Calculated properties

Formula, Space group, System, expt., Method, Remark, Result
Mg4LaAg, P4/mmm, -, -, HISS, without LO-TO splitting, highest optical phonon frequency at Γ 244 1/cm
monoclinic Cu5Sb, C2/m, -, -, DFT (r2SCAN), -, electronic density of states near the Fermi level (within about 0.2 eV) 0.243 states/eV per atom
hexagonal BaPbSe2, P63/mmc, -, -, MACE-MPA-0 (machine-learned potential), -, bulk modulus B0 41 GPa
tetragonal Nb2MoRu4Cu, P4/mmm, in the Nb2MoRu4Ag lattice, -, DFT (r2SCAN), -, calculated band gap 0.00 eV
zincblende gallium arsenide, F-43m, -, volume 22.59 Å³/atom (diffraction), DFT (r2SCAN), -, volume 22.7 Å^3/atom
monoclinic Cs4H4TeSSe2, Cm, -, -, SevenNet-0+D3(BJ) (machine-learned potential), -, bulk modulus B0 9 GPa
rhombohedral Cd5HgSSe5, R3, -, -, PET-MAD-S 1.6 (machine-learned potential), -, lowest Γ-point phonon frequency excluding acoustic modes (imaginary reported as negative) 28.02 1/cm
monoclinic SrAl4S7, C2/c, -, -, DD-RSH-CAM, -, calculated band gap 4.77 eV
cubic RhZnSn, F-43m, -, -, DFT-PBEsol, without LO-TO splitting, highest optical phonon frequency at Γ 194 1/cm
Na2TiTeO6, R3, -, -, hybrid DFT (HSE06), -, volume 12.4 Å^3/atom
cubic Ba2ZnTeO6, Fm-3m, -, -, PET-OMAD-S (machine-learned potential), -, isotropic shear modulus μ (Hill approximation) 62.94 GPa; E_Hill 161.9 GPa; elastic constant C11 182.4 GPa; elastic constant C12 98.21 GPa; elastic constant C44 82.45 GPa; Hill-averaged Poisson ratio 0.286
cubic YTiInGa, F-43m, in the YScInGa lattice, -, PBEsol+DMFT, -, max. long-lived d moment (PM state) 1.114 μB; largest instantaneous d-shell magnetic moment 1.902 μB; mass enhancement m*/m 2.027
rhombohedral Cd4Zn3S6Se, R3m, at a pressure of 3 GPa, -, hybrid DFT (HSE06), without LO-TO splitting, highest optical phonon frequency at Γ 350 1/cm
rhombohedral Ba2OS, R-3m, -, -, hybrid DFT (HSE06), -, a-axis length 4.191 Å; c 20.84 Å; density 5.071 g/cm³; average distance from each atom to its closest neighbor 2.918 Å
SnVSe2Te2, P3m1, -, -, r2SCAN+rVV10, -, calculated band gap 0.00 eV
Janus SnSSe, -, +1% axial strain in the [11-20] direction, -, r2SCAN+D3(BJ), -, average lateral strain -0.275 %